Calculated properties

optB86b-vdW run on PdSn7F32 (P4/mmm) finished: mass density = 4.85 g/cc, energy relative to competing phases = 25 meV atom⁻¹
r²SCAN run on Gd₃Y₂Pt₂Pb (Fmm2) finished: mass density = 9.69 g/cc, energy relative to competing phases = 8 meV atom⁻¹, cohesive energy of the solid = 5.24 eV atom⁻¹, DOS(EF) = 0.84 per eV per atom
r²SCAN run on Th₂O₂TeS (P4mm), spin-restricted finished: volume = 20.7 A^3/atom
PET-MAD, anharmonic (SCPH), at 300 K, on a structure that the potential relaxed and DFT didn't run on Th16As2O29 (I-42m), temperature: 300 finished: equilibrium volume at 300 K (SCPH, MLIP) = 16.27 A^3/atom
r²SCAN run on LaPtSb (F4̄3m) finished: volume = 26.6 A^3/atom
r2SCAN+rVV10 run on YbGeTe₂(100) (Fd3̄m) finished: specific surface energy = 0.46 J m-2
r2SCANh run on orthorhombic Ba₂In₂O₅ finished: calculated minimum vertical gap between the valence and conduction bands = 2.13 eV, mass density = 6.38 g/cc [observed: optical gap 2.94 eV (at an unstated temperature, by diffuse reflectance spectroscopy, on a polycrystal)]
RPBE run on ErOsSi (Pnma), (101) surface finished: energy of nitrogen adsorption with the revised Perdew–Burke–Ernzerhof (RPBE) functional = -0.76 eV
r²SCAN run on Ca₂(PO₄)Cl (Pbcm) finished: mass density = 3.01 g/cc, cohesive energy of the solid = 5.63 eV atom⁻¹
Our DFT code (PBEsol) run on HfO2: monoclinic HfO2 with 1 F and 2 H added, in charge state +1, structure 5f4c41 finished: energy difference ΔE with respect to the starting configuration = -0.80 eV
HSE06+D3 run on TaOF₂ (Cmmm) finished: volume = 15.7 A^3/atom
r2SCAN+rVV10 run on ZrRhAs(100) (F4̄3m) finished: VBM depth below vacuum (semi-local functional) = 4.37 eV, electron affinity (semilocal DFT) = 2.89 eV
PBE run on Sr3Ir4Sn4 (I-43m), (110) surface, another cut finished: specific surface energy = 1.01 J m-2
VASP (PBEsol with hybrid band edges) run on GaAs co-doped with 10^20.4 cm⁻³ Zn and 10^15 cm⁻³ O and grown at 475 °C with an anion share of 0.9 finished: log₁₀(p/cm⁻³) = 19.95, log10(compensating charge concentration [cm^-3]) = 19.79, chemical-potential supersaturation = 0.383 eV
r²SCAN run on TiGeTe (P4/nmm) finished: ΔEf = -0.62 eV atom⁻¹
r²SCAN run on Hg₃PCl₃ (P3̄m1) finished: calculated E_gap = 1.87 eV